Computed values

DFT (PBE) run on marcasite-type ruthenium diarsenide (space group Pnnm, no. 58) finished: hole effective mass (harmonic mean over directions) = 0.283 m0
DFT (PBEsol) run on CaCr4S8 (space group R-3m, no. 166), no spin (remark: doubtful) finished: electronic density of states near the Fermi level (within about 0.4 eV) = 0.919 states/eV per atom
DFT-LDA run on Be2TaVGa2 (space group P-6m2) (remark: doubtful: it includes the strain energy of another functional's geometry) finished: heat of formation = -0.12 eV per atom
r2SCAN meta-GGA run on In3AlB2N6 (space group Cm) finished: ρ_calc = 5.715 g/cc, avg. NN distance r_NN = 1.797 Å, a-axis length = 13.36 Å, unit cell dimension b = 2.898 Å, cell length c = 8.704 Å, lattice angle β of the conventional cell = 124.6 °
PET-OMat-S (machine-learned potential) run on TiMo3Fe8 (space group P3m1, no. 156) finished: heat of formation = -0.07 eV per atom
DFT (PBEsol) run on HZO (space group Pmmn, no. 59), +2.25% shear strain between [100] and [001] finished: avg. NN distance r_NN = 2.065 Å, shortest Hf nearest-neighbour distance = 2.056 Å, maximum distance from Hf to its first-shell neighbors = 2.067 Å
DFT (PBEsol) run on TiSiGe (space group C2/m) finished: shortest Ti nearest-neighbour distance = 2.576 Å, maximum distance from Ti to its first-shell neighbors = 2.909 Å
DFT (PBE) run on GaP (space group R-3m), at 12 GPa finished: m_e* = 0.27 m0; vs measured: GaP (F-43m) at ambient pressure: electron mass 0.35 m_e (298 K)
r2SCAN+D4 run on rhombohedral bismuth(III) selenide (space group R-3m, no. 166) finished: hole effective mass (harmonic mean over directions) = 0.326 m0, shear modulus (VRH average) = 19.75 GPa, isotropic Young's modulus in the Voigt–Reuss–Hill (VRH) scheme = 49.20 GPa, elastic constant C11 = 84.81 GPa, elastic constant C12 = 24.24 GPa; vs measured: hole mass 0.12 m_e; Bi2Se3 (R-3m): Young's modulus 58.6 GPa (film, polycrystalline, (00l)-textured, nanoindentation)
HSE06 hybrid DFT run on InGaP2 (space group P-4m2, no. 115), on the lattice of InGaAs2 finished: calculated energy band gap = 0.77 eV; vs measured: unstrained InGaP2 (alloy, F-43m): band gap 1.9 eV (295 K)
DFT (PBE) run on TaNb3W4Mo4 (space group Cm, no. 8), +3% uniaxial strain along [100], other dimensions held (remark: doubtful: the k-mesh, or the interpolation on it, may be too coarse) finished: electronic density of states near the Fermi level (within about 0.4 eV) = 0.593 states/eV per atom
AM05 run on Ta4NbC5 (space group R-3m, no. 166) finished: electronic density of states near the Fermi level (within about 0.2 eV) = 0.339 states/eV per atom
PET-OMat-S (machine-learned potential) run on CaAu2Cd (space group Fm-3m, no. 225) finished: volume per atom = 21.8 Å^3/atom
PW91 run on germanium selenide, sheet, -2% biaxial strain in its plane finished: lowest Γ-point phonon frequency excluding acoustic modes (imaginary reported as negative) = 72.57 cm-1
PET-OMat-S+D3(BJ) (machine-learned potential) run on CsRbPb2Br6 (space group P4/mmm, no. 123) finished: lowest Γ-point phonon frequency excluding acoustic modes (imaginary reported as negative) = -28.17 cm-1
DFT-LDA run on Sm2YCdZn4 (space group R-3m, no. 166), -1% uniaxial strain along [0001] finished: magnetic moment per atom = 1.50 μB per atom